{"formula": "ZnInAsS", "sg": "R3m", "xc": "DFT (PBEsol)", "volume [Å³/atom]": 24.0}
{"formula": "InNbF₈", "sg": "Amm2", "xc": "r2SCAN+D3(BJ)", "remark": "doubtful", "directionally averaged hole effective mass (harmonic mean) [m₀]": 2.776}
{"formula": "K₂TlBr₃", "sg": "Immm", "xc": "mBEEF", "remark": "doubtful", "directionally averaged hole effective mass (harmonic mean) [m₀]": 1.050}
{"formula": "LiCdBN₂", "sg": "I-4m2", "case": "constrained to the LiMgBN₂ lattice", "xc": "DFT (PBEsol)", "C44 [GPa]": -20.72}
{"formula": "U2Fe2Ga", "sg": "P4/mbm", "xc": "DFT (PBEsol)", "C33 [GPa]": 275.0, "C44 [GPa]": 53.98, "Voigt-Reuss-Hill Poisson ratio ν_VRH": 0.380}
{"formula": "Al2Si2O7", "sg": "P21/c", "xc": "r2SCAN meta-GGA", "remark": "doubtful", "directionally averaged hole effective mass (harmonic mean) [m₀]": 3.101}
{"formula": "Y2NiZn", "sg": "P21/m", "case": "+0.8% uniaxial strain along [001]", "xc": "DFT (PBEsol)", "calculated bandgap [eV]": 0.00}
{"formula": "Ag₆GeSO₈", "sg": "I4₁/amd", "experiment": "a = 7.149, c = 18.063 Å (diffraction)", "xc": "r2SCAN meta-GGA", "lattice parameter a [angstrom]": 6.978, "lattice parameter c [angstrom]": 18.28, "mass density [g/cm^3]": 6.564, "average distance from each atom to its closest neighbor [angstrom]": 1.861, "shortest S–neighbor distance in the first coordination shell [angstrom]": 1.482, "maximum distance from S to its first-shell neighbors [angstrom]": 1.482}
{"formula": "Na₂Cd₂GeSn", "sg": "P-6m2", "xc": "r2SCAN meta-GGA", "mass density [g/cm^3]": 5.412, "average distance from each atom to its closest neighbor [angstrom]": 2.957, "lattice parameter a [angstrom]": 4.855, "lattice parameter c [angstrom]": 6.948, "⟨d⟩ from the Cd site to its 3 NNs [angstrom]": 2.803}
{"formula": "C₅H₄N₂O₃S₂", "sg": "P-1", "xc": "HSE06+D3(BJ)", "remark": "doubtful", "directionally averaged hole effective mass (harmonic mean) [m₀]": 1.964}
{"formula": "Rb2LiNiF6", "sg": "Fm-3m", "case": "no spin", "xc": "DFT (PBEsol)", "remark": "doubtful", "DOS within ~0.4 eV of EF [states/eV per atom]": 0.512}
{"formula": "Ti₂HfS₄Se₂", "sg": "Cm", "case": "at 8 GPa", "xc": "OFR2", "DOS within ~0.2 eV of EF [states/eV per atom]": 0.168}